Formula, Symmetry, Case, measured, Functional, Remark, Result
corundum-type gallium sesquioxide, -, "biaxial ε_∥ = -3.6%, (10-10) plane", -, SevenNet-0 (machine-learned potential), -, E_strained − E_unstrained 27.04 meV/atom; mean biaxial stress (tension positive) -12.29 GPa
In5As4Sb, I-4m2, -, -, PBEsol, -, B_0 53 GPa
AuAlSSe, "I2_12_12_1, No. 24", -, -, SG4, -, calculated min. direct gap 0.785 eV
barium monosulfide (BaS), "P6_3/mmc, No. 194", -, BaS (Fm-3m): highest zone-centre phonon 150 cm⁻¹ (infrared reflection TO mode), r2SCAN, without LO-TO splitting, maximum zone-center phonon frequency (no LO-TO splitting) 254 1/cm
SrCu2O3, "Cmmm, No. 65", under an applied pressure of 15 GPa, -, r2SCAN, -, D(E) averaged from about 0.4 eV below to about 0.4 eV above E_F 0.287 states/eV per atom; highest zone-center phonon frequency of the computed cell 668.2 1/cm
MgCuIn, "F-43m, No. 216", -, -, PET-OMat-S (machine-learned potential), -, average volume per atom 21 Å3/atom
ε-InSe, P-6m2, +1% uniaxial strain along [11-20], "unstrained InSe (P-6m2): band gap 1.31 eV (4 K, near-band-edge photoluminescence peak)", r²SCAN+D3(BJ), -, calculated band gap 0.8 eV
Ir2NiCuAl4, "Cmmm, No. 65", -, -, HSE06, -, heat of formation -0.8 eV/atom
NbMoAg2Al4, P-4m2, on the lattice of NbMoCu2Al4, -, LDA, -, D(E) averaged from about 0.2 eV below to about 0.2 eV above E_F 0.610 states/eV per atom
In3Al3P2Sb4, "P3m1, No. 156", under an applied pressure of 1.5 GPa, -, PET-OMAD-S (machine-learned potential), without LO-TO splitting, maximum zone-center phonon frequency (no LO-TO splitting) 417 1/cm
3R-LaCuO2, -, "+2.4% biaxial strain parallel to (0001), zero out-of-plane strain", -, rev-vdW-DF2, -, calculated min. direct gap 2.576 eV
IrPt4, "I4/m, No. 87", -, -, LDA, -, D(E) averaged from about 0.2 eV below to about 0.2 eV above E_F 1.478 states/eV per atom
Cu2IrAg, "P4/mmm, No. 123", -, -, r²SCAN+SOC, doubtful, average band velocity magnitude at E_F 4.315 10⁵ m/s
MgTiCuZn, "F-43m, No. 216", "biaxial ε_∥ = +1%, (110) plane", -, r2SCAN, -, average volume per atom 15 Å3/atom
VTa, Cmmm, -, -, r²SCAN+D3(BJ)-ATM, -, D(E) averaged from about 0.2 eV below to about 0.2 eV above E_F 1.606 states/eV per atom; average band velocity magnitude at E_F 4.093 10⁵ m/s; free-carrier plasma energy averaged over all directions 7.764 eV; ρ × λ (directional average) 4.066 10⁻¹⁶ Ω m²
scandium monoselenide (ScSe), "P6_3/mmc, No. 194", -, -, PBEsol, without LO-TO splitting, maximum zone-center phonon frequency (no LO-TO splitting) 267 1/cm